Simulation summary

Within PET-OMat-S (machine-learned potential), rutile TiO2 (P4_2/mnm, tetragonal) is found to have an atomic volume of 10.7 Å^3/atom. In the lab, TiO2 (P42/mnm) shows a volume of 10.41 Å³/atom (diffraction). AlGa6Sb7 (Imm2, orthorhombic) (pressurized to 6 GPa) was studied in GGA-PBEsol, where its atomic volume equals 26.1 Å^3/atom.